First-principles data

Formula; Symmetry; System; observed; Method; Remark; Volume [Å3/atom]
Ta2O5 (tantalum pentoxide); No. 65; P2/m before relaxation; Ta2O5 (Pmmm): volume 12.73 Å³/atom (diffraction); GGA-PBEsol; -; 13.8
CdI2-type FeBr2; P-3m1; -; volume 25.63 Å³/atom (293 K, diffraction); vdW-DF; -; 27.2
rhombohedral germanium telluride; -; +1.5% (0001) biaxial strain; unstrained GeTe (Fm-3m): volume 27.16 Å³/atom (diffraction); LDA; -; 25.8
Pd2CeSi2; No. 139; -1.6% (001) biaxial strain; -; GGA-PBEsol; -; 16.8
AlCo8Ta3; No. 12; at p = 3 GPa; -; GGA-PBE; -; 12.2
Ga5P2As2Sb; No. 119; -; -; GGA-PBEsol; -; 22.7
AuInO3; C2/c; -; -; GGA-PBE; -; 14.3
AlGaP2; No. 156; at p = 20 GPa; -; RPBE; -; 17.8
LaHfSr2O6; No. 225; -; -; MACE-MPA-0 (machine-learned potential); -; 16.8
AlNi3Mn5Mo3; No. 156; -; -; GGA-PBE; -; 12.3
SnGeSe2; R-3m; -; -; PBEsol+SOC; -; 23.8
CuAl2-type chromium diantimonide; No. 140; without spin polarization; CrSb2 (Pnnm): volume 22.59 Å³/atom (diffraction); GGA-PBE; -; 19.5
Nb3TaO8; No. 65; -; -; r²SCAN; doubtful: this method may have relaxed the cell to another structure than the given one; 11.8
MgY6Ag; P-6m2; -; -; r²SCAN; -; 29.0
VCrKO4; No. 59; -; -; PBE+U; -; 14.2
BiSbSe4; No. 63; -; -; r²SCAN; -; 35.0